{"formula": "LiNbO2F2", "sg": "P21", "xc": "r²SCANh", "formation energy per atom [eV atom⁻¹]": -3.10}
{"formula": "tetragonal MgZrTi₂N₄", "sg": "P4/mmm, tetragonal", "xc": "r2SCAN meta-GGA", "reflectance difference between polarizations at 555 nm [points]": 6}
{"formula": "HfTiO4", "sg": "P21", "xc": "r2SCAN meta-GGA", "formation energy per atom [eV atom⁻¹]": -3.52, "observed": "HfTiO4 (orthorhombic alpha-PbO2 type, disordered, Pbcn): formation enthalpy = -2034 kJ/mol (powder, 298 K, oxide-melt solution calorimetry with tabulated oxide enthalpies)"}
{"formula": "trigonal SrHf₂N₃", "sg": "P-3m1, trigonal", "xc": "r2SCAN meta-GGA", "D_calc [g/cm³]": 10.17, "energy above the lowest-energy combination of other phases [meV per atom]": -9, "cohesive energy [eV atom⁻¹]": 6.57, "electronic density of states at the Fermi level N(E_F) [per eV per atom]": 0.20}
{"formula": "Hf6Al7", "sg": "R-3m", "case": "(20-25) surface", "xc": "r2SCAN meta-GGA", "electron work function [eV]": 3.83}
{"formula": "delafossite CuFeO2", "sg": "R-3m", "case": "gap: HSE06, wavelength: 589, thickness: 30", "xc": "an independent-particle absorption spectrum (r²SCAN+U, shifted to HSE06's gap)", "computed energy of the absorption threshold above the fundamental gap [eV]": 0.20, "refractive index n (λ = 589 nm)": 3.52, "birefringence at 589 nm": 0.899}
{"formula": "rhombohedral ordered Mg₀.₅Cd₀.₅O", "sg": "R-3m, rhombohedral", "xc": "r2SCAN meta-GGA", "D_calc [g/cm³]": 6.27, "energy above the lowest-energy combination of other phases [meV per atom]": 59, "cohesive energy [eV atom⁻¹]": 4.17}
{"formula": "tetragonal CuZn₂GaTe₄", "sg": "I-4, tetragonal", "xc": "r2SCAN meta-GGA", "V/N [Å³ per atom]": 27.9}
{"formula": "orthorhombic SnSe", "sg": "Pnma, orthorhombic", "xc": "HSE06+D3", "net magnetic moment μ [μB/atom]": 0.00}
{"formula": "rhombohedral BaMn₂VO₄(AsO₄)", "sg": "R3, rhombohedral", "xc": "r²SCAN+U", "formation energy per atom [eV atom⁻¹]": -2.33}
{"formula": "K2Hf3O6(O2)", "sg": "C2/m", "xc": "HSE06 hybrid DFT", "computed E_g^dir [eV]": 3.60, "D_calc [g/cm³]": 5.59, "energy above the lowest-energy combination of other phases [meV per atom]": 43}
{"formula": "orthorhombic Mo₃C₂", "sg": "Pnnm, orthorhombic", "case": "(1 0 1) surface", "xc": "r2SCAN meta-GGA", "surface formation energy [J/m^2]": 2.33}
{"formula": "rhombohedral Ca₂N", "sg": "R-3m, rhombohedral", "xc": "DFT (PBEsol)", "ρ_ph(300 K) along the most conductive axis [μΩ cm]": 7.61, "maximum-to-minimum directional resistivity ratio": 15.94, "ρ_ph(77 K) from Ziman's resistivity formula [μΩ cm]": 1.01, "phonon-limited TCR at room temperature [% per K]": 0.409, "Drude relaxation time at room temperature [fs]": 61.1, "Drude plasma frequency ω_p from PBEsol [eV]": 2.69, "observed": "plasma energy = 2.78 eV (Drude-Lorentz fit to reflectivity)"}
{"formula": "tetragonal ZnBe₄Te₅", "sg": "I-4, tetragonal", "xc": "r²SCAN+rVV10", "elastic shear modulus [GPa]": 38, "Young's modulus E [GPa]": 95}
{"formula": "cubic TiAuAl", "sg": "F-43m, cubic", "case": "temperature: 300, bands: hse06, carriers: electrons, doping: 19", "xc": "r²SCAN's bands fitted to HSE06's (with spin-orbit coupling)", "electronic band gap used (HSE06 hybrid functional, spin-orbit effects included) [eV]": 1.01}
{"formula": "hexagonal Ca₆LaPt₃", "sg": "P6₃mc, hexagonal", "xc": "r2SCAN meta-GGA", "elastic shear modulus [GPa]": 14, "Young's modulus E [GPa]": 38}